Computed values

- magnesite (magnesium carbonate), under uniaxial strain of -3% in the [1-100] direction: HSE06 hybrid DFT calculated band gap 7.1 eV
- Al$_2$In$_3$N$_3$P$_2$ [R3m], keeping the Ga$_3$Al$_2$N$_3$P$_2$ lattice: r2SCAN meta-GGA calculated band gap 0.0 eV
- Au3Cu5 [Cmmm]: PBEsol+D3 calculated band gap 0.0 eV
- HfSe$_3$TeZr [P3m1], (0001)-plane biaxial strain: +1%: r2SCAN+rVV10 calculated band gap 0.0 eV
- cesium gold copper arsenide Cs$_4$AuCuAs$_2$ [C2/m], under uniaxial strain of -1.5% in the [100] direction: HISS calculated band gap 1.7 eV
- selenium(IV) oxide (SeO$_2$) [Pmc2$_1$], under uniaxial strain of +1% in the [010] direction: HSE06+D3 calculated band gap 5.2 eV
- intermetallic TiRhAg$_2$ [I4/mmm], 1.5 GPa: r2SCAN meta-GGA calculated band gap 0.0 eV
- scheelite strontium tungsten oxide: r2SCAN meta-GGA calculated band gap 5.0 eV
- elemental selenium (Se) [R-3]: DFT-LDA calculated band gap 0.7 eV; vs measured: band gap = 1.9 eV (rhombohedral (Se6 rings))
- intermetallic YCoGa$_5$ [P4/mmm]: HSE06 hybrid DFT calculated band gap 0.0 eV; vs measured: band gap = 0 eV (a metal, no gap)
- Al$_2$In$_2$P$_3$Sb [R3m], (11-20)-plane biaxial strain: +2%: GW (G0W0@r2SCAN) calculated band gap 1.0 eV
- CaI$_6$RbSb [P312], (0001)-plane biaxial strain: +0.75%: DD-r2SCANH calculated band gap 4.1 eV